DFT (PBEsol) run on V2AlC (vanadium aluminum carbide) (space group #160) finished: resistivity times mean free path, ρλ (mean over directions) = 11.87 10⁻¹⁶ Ω m², resistivity times mean free path, ρλ (in the basal plane) = 8.946 10⁻¹⁶ Ω m², resistivity times mean free path, ρλ (along c) = 34.28 10⁻¹⁶ Ω m², Poisson's ratio (Hill average) = 0.197, longitudinal speed of sound in a polycrystal = 8.581 km/s, transverse speed of sound in a polycrystal = 5.274 km/s [experimental value: V2AlC (211 MAX phase, P63/mmc): Poisson's ratio 0.2; V2AlC (P63/mmc): longitudinal speed of sound 7.989 km/s (polycrystal, ultrasonic speeds of sound), transverse speed of sound 4.91 km/s (by ultrasonic pulse echo, on a polycrystal)]
DFT (PBEsol) run on LaYCdZn intermetallic (space group #99) finished: resistivity times mean free path, ρλ (mean over directions) = 15.36 10⁻¹⁶ Ω m², resistivity times mean free path, ρλ (in the basal plane) = 18.64 10⁻¹⁶ Ω m², resistivity times mean free path, ρλ (along c) = 11.37 10⁻¹⁶ Ω m², Poisson's ratio (Hill average) = 0.324, longitudinal speed of sound in a polycrystal = 3.599 km/s, transverse speed of sound in a polycrystal = 1.838 km/s
DFT (PBEsol) run on Zr2CO (space group R3m) finished: resistivity times mean free path, ρλ (mean over directions) = 32.68 10⁻¹⁶ Ω m², resistivity times mean free path, ρλ (in the basal plane) = 27.58 10⁻¹⁶ Ω m², resistivity times mean free path, ρλ (along c) = 51.86 10⁻¹⁶ Ω m², Poisson's ratio (Hill average) = 0.260, longitudinal speed of sound in a polycrystal = 7.289 km/s, transverse speed of sound in a polycrystal = 4.149 km/s
DFT (PBEsol) run on PtAgCu2 intermetallic (space group #139) finished: resistivity times mean free path, ρλ (mean over directions) = 10.64 10⁻¹⁶ Ω m², resistivity times mean free path, ρλ (in the basal plane) = 12.13 10⁻¹⁶ Ω m², resistivity times mean free path, ρλ (along c) = 8.541 10⁻¹⁶ Ω m², Poisson's ratio (Hill average) = 0.365, longitudinal speed of sound in a polycrystal = 4.383 km/s, transverse speed of sound in a polycrystal = 2.018 km/s